Calculated properties

Within evGW0@r2SCAN, silicon(IV) oxide (C2) ((010) plane strained biaxially by -2.4%) is found to have a calculated lowest direct bandgap of 9.306 eV. As measured, unstrained SiO2 (P42/mnm) has an optical gap of 8.75 eV (single crystal, 290 K, optical absorption threshold).

aluminium arsenide (external pressure of 1.5 GPa) was studied in GGA-PBEsol (remark: without LO-TO splitting), where its highest-frequency Γ mode without LO–TO splitting equals 362 cm⁻¹. Experimentally, AlAs (zinc blende, F-43m) at ambient pressure has a highest zone-centre phonon of 363 cm⁻¹ (Raman).

Within r2SCAN+D4, LiCa2AgCl6 (R3) is found to have a static dielectric constant of 8.

Within HSE, WRu (R3) is found to have a D(E) averaged from about 0.2 eV below to about 0.2 eV above EF of 0.616 states/eV per atom.

Ag3Al2GaS6 (P31m) was studied in GGA-PBEsol, where its calculated band-gap energy equals 1.3 eV.

Ca4MgS5 (Immm) was studied in SevenNet-l3i5+D3(BJ) (machine-learned potential), where its heat of formation equals -2.2 eV per atom.

Within MGGAC, ordered Cs0.5K0.5NaS (P4mm) is found to have an electron effective mass m* of 0.35 m₀.

Within r²SCAN, FeGa2Te4 (P-42m) (-3.6% strain along [001], no Poisson relaxation) (remark: not the ground state) is found to have a lowest zone-centre optic mode frequency (negative when imaginary) of 54.67 cm⁻¹.

Within WC, orthorhombic tungsten diphosphide (ε_biax = +2% in the (100) plane, all other strains zero) is found to have a D(E) averaged from about 0.2 eV below to about 0.2 eV above EF of 0.181 states/eV per atom.

Within GGA-PBEsol, In3NPAs (P3m1) is found to have a compression modulus of 72 GPa.

CaMgPO4F (C2/c) (+1.12% shear strain between [100] and [010]) was studied in HSE06+BSE, where its exciton binding energy (lowest direct state) equals 1.033 eV and its index of refraction at 589 nm (excitons included) equals 1.700. When unstrained CaMgPO4F (isokite, C2/c) is measured, the refractive index is 1.594 (at 589 nm, monoclinic).

Within GGA-PBEsol, Sn2In2Te5 (Cm) is found to have a mean atomic volume of 31 Å3/atom.